Co$_2$Pd$_2$BiSbAs$_2$ (space group Pmm2), (2+2) SL by r2SCAN meta-GGA => calculated band-gap energy 0.00 eV
Hf2TaNbC2N2 (space group R3m), 1 + 1 superlattice by RPBE => DOS near E$_F$ (about ±0.4 eV) 0.309 states/eV per atom
PdIrCo2Si4 (space group Pm), 2 + 2 superlattice by DFT (PBE) => DOS near E$_F$ (about ±0.4 eV) 0.382 states/eV per atom
SnGePAs (space group Cm) by revPBE+D3(BJ) => volume 20.4 Å³/atom
Au$_3$CuSn$_4$ (space group P2/m) by PBE+D3(BJ) => DOS near E$_F$ (about ±0.4 eV) 0.349 states/eV per atom
GaAlAs$_2$ (space group Pmc2$_1$) by HSE06@PBE => calculated band-gap energy 1.73 eV
Pb$_2$CGe (space group R3m) by DFT (PBE) => DOS near E$_F$ (about ±0.4 eV) 0.270 states/eV per atom
InGaS$_2$, sheet, 180°-twisted bilayer, S-on-In stacking by PBE+D3(BJ) => interlayer binding energy of the bilayer 0.285 J m⁻²
B2CTe, sheet by DFT-LDA => DOS near E$_F$ (about ±0.2 eV) 0.262 states/eV per atom
MoSe$_2$, sheet by PET-OMat-S+D3(BJ) (machine-learned potential) => formation energy per atom -0.58 eV per atom
PtSSe, sheet, bilayer, one layer rotated by 180°, Se directly above Se by HSE06 hybrid DFT (remark: doubtful) => ionisation energy 6.39 eV
HfSnGeSiO$_8$ (space group P2), (2+2) SL by PBE0@PBE => calculated band-gap energy 5.01 eV
TiSe2, sheet, two layers, parallel, Se over Se by DFT (PBE) => E$_{vac}$ − E$_{CBM}$ 5.65 eV
In$_6$AsPSb$_4$ (space group P3m1), (1+1) SL by WC => volume 32.5 Å³/atom
MoSTe, sheet, bilayer, 180° twist, S above a hollow site by MACE-MPA-0+D3(BJ) (machine-learned potential) => interlayer binding energy of the bilayer 0.467 J m⁻²
PtTe$_2$, sheet, bilayer, 0° twist, Te over deeper-lying Te by DFT (PBE) => DOS near E$_F$ (about ±0.2 eV) 0.296 states/eV per atom
ZrSeTe, sheet, parallel-stacked bilayer, Se on top of Te by DFT-LDA => WF 5.19 eV
CsCl-type LiAg (space group Pm-3m) by DFT (PBEsol) => volume 15.1 Å³/atom; vs expt.: volume = 15.90 Å³/atom (diffraction)
Zr2Br3Cl3 (space group P-62m) by rev-vdW-DF2 (remark: doubtful) => DOS near E$_F$ (about ±0.4 eV) 0.293 states/eV per atom
Cu$_2$ScAlO$_4$ (space group P$\bar{3}$m1), (1+1) SL by DFT-LDA => m$_h$* (harmonic average over directions) 1.095 mₑ
L10 PtFe (space group P4/mmm) by PW91 => DOS near E$_F$ (about ±0.4 eV) 0.706 states/eV per atom, spin polarization near the Fermi level -43.66 %, highest spin magnetic moment among all atomic sites 3.115 μB; vs expt.: ordered moment = 2.8 μB (for Fe, by neutron diffraction, on a bulk sample)
SiGe (space group Pbcm), (2+2) SL by DFT (PBEsol) => crystallographic density D$_x$ 3.904 g/cc, nearest-neighbor distance averaged over all atoms 2.379 Å, unit-cell parameter a 7.840 Å, unit-cell parameter b 6.768 Å, cell parameter along the c axis 6.459 Å, mean interatomic distance between germanium and its 4 nearest neighbouring atoms 2.439 Å
BiSbSe$_3$, sheet, 180°-twisted bilayer, Se-on-Sb stacking by HSE06 hybrid DFT => calculated direct band gap 0.874 eV
Cs$_2$PdC$_2$ (space group P$\bar{3}$m1) by PET-MAD-S 1.6 (machine-learned potential) => formation energy per atom -0.10 eV per atom
V$_3$Mn$_3$Pb$_2$ (space group P$\bar{6}$m2) by PET-OMat-S (machine-learned potential) => bulk modulus K 94 GPa
CdHgSeTe (space group Pmm2) by PET-OMat-S (machine-learned potential) => formation energy per atom -0.35 eV per atom
SnTiSe4 (space group I-4) by DFT (PBE) (remark: doubtful) => volume 32.0 Å³/atom
Ga$_3$As$_2$Bi (space group I$\bar{4}$m2) by HSE06 hybrid DFT => calculated band-gap energy 0.00 eV
HgZnSTe (space group P3m1) by SevenNet-0 (machine-learned potential) => VRH shear modulus G 13.00 GPa, Young's modulus (Voigt–Reuss–Hill average) 35.49 GPa, single-crystal elastic constant C11 61.71 GPa, single-crystal elastic constant C12 37.06 GPa, single-crystal elastic constant C13 31.57 GPa, single-crystal elastic constant C33 70.37 GPa
MoO$_3$ (space group P4/nmm) by DFT-LDA (remark: doubtful: it includes the strain energy of another functional's geometry) => formation energy per atom -2.21 eV per atom; vs expt.: MoO3 (Pnma): formation enthalpy = -745.3 kJ/mol, or -1.931 eV/atom (298 K, Kubaschewski thermochemical tables)
MnCoAs (space group F$\bar{4}$3m) by DFT (PBE) => formation energy per atom -0.18 eV per atom
CdMnS$_2$ (space group P3m1) by DFT (PBE) => volume 24.0 Å³/atom